Simulation summary

1. CuNiRhF6 (P42nm): r²SCAN+U average electron effective mass 4.90 mₑ
2. In4 Ir1 Pd3 (P4/mmm): r2SCAN Ir–In nearest-neighbor distance 2.81 Å, Pd–In nearest-neighbor distance 2.82 Å
3. Al3 Ba2 Ge1 (Pmm2): r2SCAN absorptive part of the interband relative permittivity at 0.5 eV 7.6, absorptive part of the interband relative permittivity at 0.75 eV 9.0, absorptive part of the interband relative permittivity at 1 eV 10, absorptive part of the interband relative permittivity at 1.25 eV 14, absorptive part of the interband relative permittivity at 1.5 eV 14, absorptive part of the interband relative permittivity at 2 eV 13
4. Sb1 Sn1 Te4 (C2/m): r²SCAN+rVV10 C44 11.3 GPa, C55 5.0 GPa, C66 11.5 GPa, C15 1.1 GPa, C25 -3.4 GPa, C35 1.1 GPa
5. K1 Mn1 O12 P4 (C2/m): r²SCAN+U largest sphere-integrated spin magnetisation 3.35 μ_B, energy change from the most favourable altermagnetic order to the most favourable competing order -2.6 meV per magnetic atom
6. K2 Pd2 S4 U1 (C2/m): r2SCAN average volume of potassium atoms by Bader partitioning 20.9 Å3, average volume of palladium atoms by Bader partitioning 18.4 Å3, average volume of uranium atoms by Bader partitioning 18.5 Å3, average volume of sulfur atoms by Bader partitioning 27.2 Å3
7. H2 Pt1 Rb2 (I4/mmm): HSE06 calculated direct gap Eg^dir 2.92 eV, calculated band gap with SOC 2.57 eV, calculated lowest direct bandgap including spin-orbit interaction 2.57 eV
8. Cs3InI4 (Cmmm): HSE06 calculated bandgap energy 3.67 eV
9. NaInGeTe4 (I-4): r²SCAN+rVV10 electric field gradient Vzz at Te -48.6 ×10²¹ V/m², EFG asymmetry (Te) 0.82
10. F8 K3 Mo1 (C2/c): r²SCAN+U shifted to the HSE06 gap static index of refraction (electronic only) 1.53, high-frequency dielectric constant ε∞ 2.35, real refractive index (589 nm) 1.55, optical anisotropy Δn in the long-wavelength limit 0.024, refractive-index anisotropy at 589 nm 0.026, Abbe number (νd) 49
11. AgBi3 (Imm2): r²SCAN+rVV10 spectral reflectance R(λ) at 450 nm 66 %, spectral reflectance R(λ) at 550 nm 70 %, spectral reflectance R(λ) at 633 nm 69 %, spectral reflectance R(λ) at 650 nm 69 %
12. Ce1 Cl5 Fr1 (Immm): r²SCAN+U shifted to the HSE06 gap energy at which direct absorption first reaches 1 per micrometre 2.98 eV, calculated absorption onset relative to the band gap 0.03 eV, energy at which direct absorption first reaches 10 per micrometre 3.26 eV, 589 nm absorption coefficient due to k-conserving transitions 0.00 per μm, theoretical maximum power conversion efficiency of a 0.5 μm thick solar cell from direct absorption 4.8 %
13. C₃H₆BiI₂NS₂ (C2/c): r²SCAN+rVV10 number of electrons in occupied 6p states per Bi atom 2.1, occupied Bi 6p band center relative to the valence band maximum -2.83 eV, number of electrons in occupied 2p states per C atom 2.7, occupied C 2p band center relative to the valence band maximum -5.19 eV, number of electrons in occupied 3p states per S atom 4.2, occupied S 3p band center relative to the valence band maximum -1.97 eV
14. Heusler Ni₂MnSi: r2SCAN atomic volume 11.3 Å³/atom
15. Dy3 Os1 (Pnma): r2SCAN real part of the dielectric function at 633 nm 3.5, imaginary part of the dielectric function at 633 nm 21
16. As1 Se1 Sn2 (I4₁/amd): r²SCAN+rVV10 plasma energy 5.63 eV, root mean square (RMS) electron velocity on the Fermi surface 9.55 ×10⁵ m/s, product of resistivity and mean free path 15.4 ×10⁻¹⁶ Ω m², minimum plasma energy ħω_p 3.48 eV, plasma frequency along the direction where it is highest 6.45 eV, product of resistivity and electron mean free path along the most favourable axis 11.9 ×10⁻¹⁶ Ω m²
17. Al1 Bi2 Br1 S4 (C2/m): r²SCAN shifted to the HSE06 gap+SOC principal index of refraction at λ = 589 nm with vibration direction 5° from c 3.25, refractive index at 589 nm nearly normal to the bc plane 3.59, n (E ∥ b, λ = 589 nm) 3.66
18. Y3Ni3In (Cmcm): r2SCAN ρλ along the worst axis 27.3 ×10⁻¹⁶ Ω m²
19. PtHg2 (P4/mmm): r2SCAN atomic volume 22.3 Å³/atom; vs experiment: volume 21.33 Å³/atom (diffraction)
20. B2 Ca1 Ni7 Sr2 (R3̄m): r2SCAN C_abs/V of a small sphere in water (400–700 nm) 22 μm²/μm³, C_abs/V of a small sphere in water (700–1350 nm) 5.4 μm²/μm³
21. Y2PdGa (Amm2): r2SCAN average partial charge on yttrium by Bader partitioning 1.60 e, average partial charge on palladium by Bader partitioning -1.77 e, average partial charge on gallium by Bader partitioning -1.43 e
22. Sm2(C4O4)3·4H2O (P21/c): HSE06 (remark: 4f levels left out) calculated bandgap energy 4.02 eV
23. Sb2 Sn1 Ti4 (I4̄2d): r2SCAN modulus of rigidity (G) 62.0 GPa, Young's modulus E 145 GPa, lateral contraction ratio ν 0.17, calculated density 6.66 g/cc, bulk modulus 73.5 GPa, universal anisotropy factor AU 0.15
24. Br5 Cs2 I1 Pa1 (I4mm): HSE06 calculated bandgap energy 3.34 eV